## TiMn$_2$ in P6$_3$/mmc
PBE+D3 results
ΔH$_f$: -0.32 eV/atom
observed: formation enthalpy -86.75 kJ/mol (298 K, drop calorimetry)

## YbCl2 in Pbca
r²SCAN+rVV10 results
ΔH$_f$: -2.70 eV/atom
observed: formation enthalpy -800 kJ/mol, or -2.76 eV/atom (298 K)

## C40 TaSi$_2$
optB88-vdW results
total magnetic moment per atom: 0.00 Bohr magnetons per atom

## SbSeI in Pnma
r²SCANh results
lattice parameter along the a axis: 9.069 Å
cell length b: 4.167 Å
lattice constant c: 10.736 Å
observed: a = 8.708, b = 4.131, c = 10.422 Å (on the paper's own axes)

## δ-CsSnI$_3$
DFT-PBEsol results
calculated band-gap energy: 1.92 eV

## perovskite EuMnO$_3$
B3LYP results
modulus of elasticity in shear (isotropic): 70.7 GPa
isotropic Young's modulus: 181 GPa
ν (polycrystalline): 0.280
C11: 161 GPa
C12: 121 GPa
C13: 71.0 GPa

## CsYHgSe$_3$ in Cmcm
vdW-DF3-opt2 results
cell volume per atom: 30.6 Å^3/atom
observed: volume 30.65 Å³/atom (153 K, diffraction)

## BaGd$_2$ZnO$_5$ in Pnma
B3LYP results
calculated E$_g$^dir: 4.98 eV

## KV$_4$O$_{10}$ in Cmcm
B3LYP results
lattice parameter along the a axis: 3.622 Å
cell length b: 11.521 Å
lattice constant c: 20.263 Å
observed: a = 3.678, b = 11.612, c = 18.633 Å (diffraction, on the paper's own axes)

## scheelite-type KIO$_4$
B3LYP results
electronic dielectric constant: 2.46

## BiCu$_3$O$_2$(SeO$_3$)$_2$Cl in Pmmn
PBE+D3 results
cell volume per atom: 14.9 Å^3/atom
observed: volume 14.73 Å³/atom (diffraction)

## chalcopyrite LiInTe$_2$ in I$\bar{4}$2d
r²SCAN+D3 results
ΔH$_f$: -0.76 eV/atom

## YVO$_4$ in I4$_1$/amd
r²SCANh results
electronic dielectric constant: 3.80

## magnetite (Fe$_3$O$_4$) in Fd$\bar{3}$m
rVV10 results
C33: 231 GPa
C44: 59.0 GPa
C66: 59.0 GPa
observed: C44 97.1 GPa (magnetite, single crystal, 298 K)

## pyrite-type RhSe$_2$ in Pa$\bar{3}$
HSE06+D3 results
spin contribution to the Rh magnetic moment: 0.57 μB

## rock-salt VN in Fm$\bar{3}$m
r²SCANh results
remark: in its own antiferromagnetic order
total magnetic moment per atom: 0.00 Bohr magnetons per atom

## Ti$_2$InC in P6$_3$/mmc
HSE06+D3 results
modulus of elasticity in shear (isotropic): 128 GPa
isotropic Young's modulus: 304 GPa
ν (polycrystalline): 0.188
C11: 358 GPa
C12: 80.1 GPa
C13: 67.3 GPa

## θ-CuAl$_2$ in I4/mcm
revTPSS results
lattice parameter along the a axis: 6.020 Å
lattice constant c: 4.775 Å
observed: a = 6.067, c = 4.877 Å (θ)

## NaI in Fm-3m
HSEsol results
calculated E$_g$^dir: 4.64 eV
observed: optical gap 5.6 eV (lowest absorption peak)

## iridarsenite (IrAs$_2$) in P2$_1$/c
r²SCANh results
lattice parameter along the a axis: 6.066 Å
cell length b: 6.077 Å
lattice constant c: 6.166 Å
angle between the a and c axes: 112.96 deg
observed: a = 6.055, b = 6.072, c = 6.159 Å (powder, on the paper's own axes)

## NaCl-type CeN
vdW-DF-cx results
cell volume per atom: 15.7 Å^3/atom
observed: volume 15.73 Å³/atom (diffraction)

## TiOCl in Pmmn
vdW-DF3-opt2 results
spin contribution to the Ti magnetic moment: 0.00 μB

## alpha-BiB$_3$O$_6$
B3LYP results
remark: it relaxed far from the starting structure; of the electrons alone, at long wavelengths
optical index n: 1.74
Δn: 0.156
observed: refractive index 1.7854 (single crystal, middle principal value)

## HfAu$_3$ in Pmmn
AM05 results
ΔH$_f$: -0.52 eV/atom

## zero-dimensional perovskite Cs$_4$PbBr$_6$
BEEF-vdW results
cell volume per atom: 47.1 Å^3/atom
observed: volume 42.84 Å³/atom (diffraction)

## hexagonal Pd$_2$Ge in P$\bar{6}$2m
DFT-PBEsol results
lattice parameter along the a axis: 6.714 Å
lattice constant c: 3.389 Å
observed: a = 6.673, c = 3.386 Å (Fe2P type)

## fluorite-type SrCl$_2$ in Fm$\bar{3}$m
vdW-DF3-opt2 results
C33: 74.8 GPa
C44: 9.8 GPa
C66: 9.8 GPa
observed: C44 9.72 GPa (195 K, ultrasonic pulse echo)

## Zr$_2$Ga in I4/mcm
DFT-r2SCAN results
energy required to separate the solid into free neutral atoms: 5.27 eV/atom

## NbMn$_2$ Laves phase
r²SCAN+rVV10 results
spin contribution to the Nb magnetic moment: 0.00 μB
spin contribution to the Mn magnetic moment: 2.91 μB

## rock-salt SnTe
DFT-PBE results
remark: negative for an imaginary frequency, so the structure is unstable in this method; without LO-TO splitting
maximum zone-center phonon frequency (no LO-TO splitting): -29 cm⁻¹
observed: zone-centre TO phonon 3.2 meV, or 25.8 cm⁻¹ (rock salt, 4 K)

## carobbiite (KF)
DFT-PBEsol results
B$_0$: 33 GPa
observed: bulk modulus 30.7 GPa (298 K, compressibility)

## chalcopyrite CuAlS$_2$ in I$\bar{4}$2d, using the r²SCAN-relaxed structure
r²SCAN with independent particles and HSE06's gap, where absorption reaches 1 per μm results
calculated optical gap E$_{opt}$: 3.35 eV
observed: band gap 3.5 eV (optical absorption and thermoreflectance)